crystal  symmetry  system  functional  remark  result  experiment
Sc3NiC4  Immm  -  GGA-PBEsol  -  a-axis lattice constant 3.420 Å; unit cell dimension b 4.329 Å; lattice parameter c 11.77 Å; crystallographic density D_x 4.604 g/cm3; average nearest-neighbour interatomic distance 1.863 Å  a = 3.411, b = 4.391, c = 11.923 Å (single crystal, single-crystal X-ray diffraction, on the paper's own axes)
SnGe  Pmma  -0.8% uniaxial strain along [100]  GFN1-xTB (tight binding)  -  average volume per atom 28.2 Å³/atom  -
trigonal In3P2As  #156  -  r²SCAN  -  formation enthalpy -0.38 eV per atom  -
rhombohedral In2Ga2P3As  #160  -1.5% uniaxial strain along [0001]  GFN1-xTB (tight binding)  -  strain energy 1.799 meV/atom; uniaxial stress (tension positive) -1.573 GPa  -
monoclinic ordered Ge0.25Si0.75  #8  -1% biaxial strain in the (001) plane  Tersoff (force field)  -  average volume per atom 20.3 Å³/atom  -
face-centered cubic Co  -  -  GGA-PBEsol  -  K_0 246 GPa  bulk modulus = 187 GPa (fcc)
monoclinic In5Ga3Te3Se5  #8  -  DFT-LDA  doubtful: it includes the strain energy of another functional's geometry  formation enthalpy -0.39 eV per atom  -
rhombohedral hafnium tantalum oxide (HfTaO4)  #166  -  GGA-PBE  -  crystallographic density D_x 10.97 g/cm3; average nearest-neighbour interatomic distance 2.178 Å; a-axis lattice constant 3.548 Å; lattice parameter c 17.64 Å; average Ta-site bond length (8 nearest neighbors) 2.175 Å  -